Crystal & Space group & System & measured & Functional & Remark & Result \\
\hline
MnPd8 & I4/mmm & - & - & HSE06 & - & density of states within about 0.2 eV of the Fermi level 0.434 states/eV per atom; spin polarisation near the Fermi level -59.34 %; largest spin moment on one atom 4.438 μB \\
Bi2SnHf6 & P-62m & +1.5% [0001] uniaxial strain & - & HISS & - & density of states within about 0.2 eV of the Fermi level 0.280 states/eV per atom \\
Ru2Pt2PdMn2Ni & C2/m & on the lattice of Fe2Pt2PdMn2Ni & - & N12 & doubtful & density of states within about 0.2 eV of the Fermi level 1.346 states/eV per atom; spin polarisation near the Fermi level 27.57 %; largest spin moment on one atom 3.186 μB \\
AgCo6Ni & P4/mmm & - & - & HSE06 & - & density of states within about 0.2 eV of the Fermi level 0.350 states/eV per atom; spin polarisation near the Fermi level -51.80 %; largest spin moment on one atom 2.139 μB \\
Sn2Pt3NiLa4 & Cm & (010)-plane biaxial strain: +2% & - & r²SCAN & - & density of states within about 0.2 eV of the Fermi level 0.603 states/eV per atom; energy relative to the unstrained cell 6.196 meV/atom; mean in-plane stress, positive in tension 1.968 GPa \\
AgPdHf & I4mm & +0.5% [110] uniaxial strain & - & r²SCAN & - & density of states within about 0.2 eV of the Fermi level 0.341 states/eV per atom; mean Fermi velocity 5.686 10⁵ m/s; energy relative to the unstrained cell 0.282 meV/atom; uniaxial stress, positive in tension 1.157 GPa \\
Ge3SSe3Te2 & P3m1 & (0001)-plane biaxial strain: -3.6% & - & mBEEF & - & density of states within about 0.2 eV of the Fermi level 0.459 states/eV per atom \\
TaGe2 & P4/nmm & - & - & optB86b-vdW & - & density of states within about 0.2 eV of the Fermi level 0.389 states/eV per atom; energy relative to the P6222 structure 93.27 meV/atom \\
Al2V3C2N3 & R3m & - & - & r²SCAN & - & density of states within about 0.2 eV of the Fermi level 0.376 states/eV per atom \\
InCoFe & I4mm & - & - & PBEsol+SOC & - & density of states within about 0.2 eV of the Fermi level 0.773 states/eV per atom; largest spin moment on one atom 2.484 μB; largest orbital moment on one atom, in size 0.068 μB \\
Ta4FeZn & P4/mmm & - & - & HSE06 & - & density of states within about 0.2 eV of the Fermi level 0.591 states/eV per atom \\
Cu2InSn & Amm2 & - & - & MS1 & - & density of states within about 0.2 eV of the Fermi level 0.296 states/eV per atom; mean Fermi velocity 11.94 10⁵ m/s \\
ZnFe4Ti & F-43m & (110)-plane biaxial strain: -0.8% & - & mBEEF & doubtful & density of states within about 0.2 eV of the Fermi level 0.504 states/eV per atom; spin polarisation near the Fermi level -13.02 %; largest spin moment on one atom 1.961 μB \\
NbInCN & P-6m2 & - & - & PBEsol & - & density of states within about 0.2 eV of the Fermi level 0.601 states/eV per atom \\
Au2AsSe & R-3m & - & - & HSE06 & - & density of states within about 0.2 eV of the Fermi level 0.369 states/eV per atom; mean Fermi velocity 8.649 10⁵ m/s \\
Rh7Cr3 & C2/m & lattice fixed to that of Cr3Pt7 & - & PBEsol & - & density of states within about 0.2 eV of the Fermi level 1.131 states/eV per atom; spin polarisation near the Fermi level 31.69 %; largest spin moment on one atom 2.432 μB \\
Sr5LaN4 & C2/m & - & - & PBEsol & doubtful: the average over energy may be far from the value at the Fermi level itself, and can even change the other way & density of states within about 0.2 eV of the Fermi level 0.315 states/eV per atom \\
PdSc2Sb3 & P-4m2 & - & - & r²SCAN-L & doubtful & density of states within about 0.2 eV of the Fermi level 0.623 states/eV per atom \\
AlAgZr & P-62m & - & - & LDA+SOC & - & density of states within about 0.2 eV of the Fermi level 0.414 states/eV per atom \\
CoFe2B2 & Immm & at 10 GPa & - & r²SCAN & - & density of states within about 0.2 eV of the Fermi level 0.582 states/eV per atom; spin polarisation near the Fermi level -59.11 %; largest spin moment on one atom 2.242 μB \\
Sc4Bi3Se & Cmmm & at 1.5 GPa & - & PBEsol & - & density of states within about 0.2 eV of the Fermi level 0.390 states/eV per atom \\
InPd2Y2 & P4/mbm & - & - & r²SCAN+SOC & - & density of states within about 0.2 eV of the Fermi level 0.469 states/eV per atom \\
IrLiKCl6 & P312 & - & - & PBEsol & - & density of states within about 0.2 eV of the Fermi level 0.759 states/eV per atom; spin polarisation near the Fermi level -69.84 %; largest spin moment on one atom 0.548 μB \\
A15 V3Pd & Pm-3n & +1.5% uniaxial strain along [111] & - & mBEEF & - & density of states within about 0.2 eV of the Fermi level 1.491 states/eV per atom \\
SnY4Mg3 & R-3m & - & - & r²SCAN-L & - & density of states within about 0.2 eV of the Fermi level 0.731 states/eV per atom \\
CuCo7 & Fm-3m & - & - & LDA (VWN) & - & density of states within about 0.2 eV of the Fermi level 1.167 states/eV per atom; spin polarisation near the Fermi level -71.62 %; largest spin moment on one atom 1.581 μB \\
FeNb6Sb2 & P-62m & lattice fixed to that of Zr6FeSb2 & - & HISS & - & density of states within about 0.2 eV of the Fermi level 0.555 states/eV per atom \\
Pb2NbO4 & I4/mmm & - & - & LDA & - & density of states within about 0.2 eV of the Fermi level 0.377 states/eV per atom \\
InAgAu4 & Cmmm & - & - & r²SCAN+SOC & - & density of states within about 0.2 eV of the Fermi level 0.294 states/eV per atom \\
PdPtGe2 & Pmn21 & - & - & LAK & - & density of states within about 0.2 eV of the Fermi level 0.240 states/eV per atom \\
Co7Ta2 & C2/m & - & - & PBEsol & doubtful: it relaxed to a cell whose proportions differ from the given one's by over 8% & density of states within about 0.2 eV of the Fermi level 1.335 states/eV per atom; spin polarisation near the Fermi level -53.41 %; largest spin moment on one atom 1.078 μB \\
Co4N & Pm-3m & +1% [001] uniaxial strain & Co4N (Pm-3m): ordered moment 1.43 μB (film, for Co, 300 K, XMCD) & AM05+SOC & - & density of states within about 0.2 eV of the Fermi level 1.363 states/eV per atom; largest spin moment on one atom 1.896 μB; largest orbital moment on one atom, in size 0.148 μB \\